r2SCAN+rVV10 predicts that C₇H₁₂Cl₃CuNO (P1̄) has a CBM effective mass of 23.00 m_e.
r2SCAN+rVV10 gives ammineite (Cu(NH₃)₂Cl₂) a density-of-states mass of conduction electrons of 3.9 m_e, a Nc at room temperature of 1.9e+20 cm⁻³, a splitting between the lowest CB and the next like-spin CB of 0.05 eV, a valence-band hole effective mass of 1.9 m_e, a m*_DOS,h of 9.4 m_e and an effective density of states at the valence band edge at room temperature of 7.2e+20 cm⁻³.
r²SCAN predicts that NbFeIrPt (I-4m2) has a closest Fe–Ir contact distance of 2.74 Å, a closest Nb–Ir contact distance of 2.74 Å and a closest Nb–Pt contact distance of 2.74 Å.
r2SCAN shifted to the HSE06 gap predicts that SrSc2O4 (Fd-3m) has an absorption threshold for vertical transitions at α = 10 μm⁻¹ of 6.02 eV, an α at 589 nm (direct transitions only) of 0.00 per μm and a theoretical maximum power conversion efficiency of a 0.5 μm thick solar cell from direct absorption of 0.0 %.
r²SCAN predicts that MgTi₂Co₂ (P4/mbm) has a Ti 3d contribution to N(EF) in states per eV per Ti atom of 0.75 and a Co 3d contribution to N(EF) in states per eV per Co atom of 0.47.
r²SCAN gives Ba2PdAu4Ge3 (P-4m2) a volume per atom of 22.7 Å³ per atom.
r2SCAN+rVV10 predicts that C₁₈H₁₀BrFNNiS₁₀ (P1) has a volume per atom of 14.2 Å³ per atom. In experiments on it, the volume is 14.88 Å³/atom (296 K, diffraction).
r2SCAN+rVV10 predicts that galena (PbS) has a shear modulus of 33.1 GPa, an E of 84.1 GPa, a ν of 0.27, a D_calc of 7.58 g/cm³, an incompressibility K of 60.8 GPa and a Ranganathan–Ostoja-Starzewski anisotropy index of 1.9. When PbS (Fm-3m) is measured, the shear modulus is 33 GPa (cubic, polycrystal, 293 K, isotropic average from single-crystal data), the Young's modulus is 68.95 GPa (polycrystal, resonant ultrasound spectroscopy), the Poisson's ratio is 0.28 (300 K, ultrasonic pulse-echo), the density is 7.61 g/cm³ (298 K) and the bulk modulus is 52.9 GPa.
r²SCAN predicts that La₂Ag₆Zn₃ (P6̄2m) has a volume per atom of 21.2 Å³ per atom.
r²SCAN predicts that Heusler Cu₂TiAl has an imaginary part of the interband dielectric function at 0.5 eV of 4.3, an imaginary part of the interband dielectric function at 0.75 eV of 13, an imaginary part of the interband dielectric function at 1 eV of 19, an imaginary part of the interband dielectric function at 1.25 eV of 22, an imaginary part of the interband dielectric function at 1.5 eV of 21 and an imaginary part of the interband dielectric function at 2 eV of 12.
r2SCAN+rVV10 predicts that Y₄GeSbSe₂ (P2/m) has a g(EF) of 0.23 per eV per atom.
r²SCAN predicts that Ba₂Pt₅P (I4mm) has a volume per atom of 22.3 Å³ per atom.